{"compound": "Li2TeI3Br3", "space_group": "Cm", "method": "LDA", "cell volume per atom [Å3/atom]": 29}
{"compound": "GaS", "space_group": "R3m, No. 160", "system": "under biaxial strain of +1.5% in the (0001) plane", "measured": "unstrained GaS (P63/mmc): volume = 21.57 Å³/atom (diffraction)", "method": "LDA", "cell volume per atom [Å3/atom]": 21}
{"compound": "Mg4ZnO5", "space_group": "Immm, No. 71", "system": "external pressure of 2 GPa", "method": "r²SCAN", "lattice constant a [Å]": 2.969, "b-axis lattice constant [Å]": 4.195, "length of lattice vector c [Å]": 14.84, "density [g/cm³]": 4.360, "mean distance to the closest neighbouring atom [Å]": 2.088, "shortest Mg nearest-neighbour distance [Å]": 2.077}
{"compound": "TlPbGaH6", "space_group": "P3m1, No. 156", "method": "r²SCANh", "calculated lowest direct band-gap energy E_dir [eV]": 2.832}
{"compound": "CdNi2Ga", "space_group": "P4/mmm, No. 123", "method": "WC", "cell volume per atom [Å3/atom]": 13}
{"compound": "Fe3CoSn8", "space_group": "P422, No. 89", "method": "HSEsol", "remark": "doubtful: the cell isn't fully relaxed", "net magnetic moment μ [μB per atom]": 0.1}
{"compound": "HfNi2Si2", "space_group": "I4/mmm, No. 139", "system": "external pressure of 10 GPa", "method": "r²SCAN", "density of electronic states g(E) within roughly 0.2 eV on either side of the Fermi level [states/eV per atom]": 0.492}
{"compound": "KNaNb2O6", "space_group": "Pm", "system": "-1.5% biaxial strain in the (001) plane", "measured": "unstrained K0.5Na0.5NbO3 (alloy, perovskite, Amm2): static permittivity = 500 (ceramic, 298 K, hot pressed)", "method": "GGA-PBEsol", "static dielectric constant κ": 55}
{"compound": "BaS2", "space_group": "I4/mcm", "method": "PET-OMat-S (machine-learned potential)", "heat of formation [eV per atom]": -1.4}
{"compound": "marcasite-type IrN2", "method": "GGA-PBEsol", "remark": "doubtful; without LO-TO splitting", "highest optical phonon frequency at Γ [1/cm]": 942}
{"compound": "Al5P3BiSb", "space_group": "R3m, No. 160", "method": "SevenNet-0 (machine-learned potential)", "cell volume per atom [Å3/atom]": 24}
{"compound": "CsCl-type RhIn", "space_group": "Pm-3m", "system": "-3% biaxial strain in the (001) plane, other dimensions held", "method": "HSE", "remark": "without LO-TO splitting", "highest optical phonon frequency at Γ [1/cm]": 208}